Lattice constant c, by material and method

LaTeCl (P4/nmm): calculated: r²SCAN 8.31 Å; GGA-PBEsol 8.203 Å | lab: 8.274 Å (X-ray diffraction)
Cu6Hg3As4S12 (R3): calculated: GGA-PBEsol 9.249 Å; GGA-PBE 9.459 Å | lab: 9.329 Å (aktashite); 9.36 Å (diffraction)
Nd2PdO4 (I4/mmm): calculated: GGA-PBEsol 11.75 Å | lab: 12.44 Å (X-ray powder diffraction)
RbYTe2 (P63/mmc): calculated: r²SCAN 17.06 Å; GGA-PBEsol 16.84 Å | lab: 17.29 Å
O3-LiMoO2: calculated: GGA-PBEsol 16.02 Å; r²SCAN 16.07 Å | lab: 15.474 Å (neutron powder diffraction)
GdFeSi (P4/nmm): calculated: GGA-PBEsol 6.555 Å | lab: 6.798 Å (PbFCl type); 6.806 Å (polycrystal, powder X-ray diffraction)
Rb3TiF7 (P4/mbm): calculated: GGA-PBE 6.041 Å | lab: 5.979 Å (K3SiF7 type)
MgCuAs (P4/nmm): calculated: GGA-PBE 6.32 Å; GGA-PBEsol 6.245 Å; r²SCAN 6.269 Å | lab: 6.22 Å (Cu2Sb type)
LuSe2 (P4/nmm): calculated: r²SCAN 8.16 Å | lab: 8.147 Å (Cu2Sb type)
BaHfSi3O9 (P-6c2): calculated: r²SCAN 10.01 Å | lab: 10.005 Å (diffraction)
Ba2Cu3Se2O2 (I4/mmm): calculated: GGA-PBEsol 19.78 Å | lab: 19.689 Å (powder neutron diffraction)
defect chalcopyrite ZnGa2Te4 (I-4): calculated: r²SCAN 11.89 Å; GGA-PBEsol 11.78 Å; GGA-PBE 12.02 Å | lab: 11.87 Å (defect chalcopyrite, 298 K, structure assignment uncertain); 11.859 Å (X-ray powder diffraction); 11.8 Å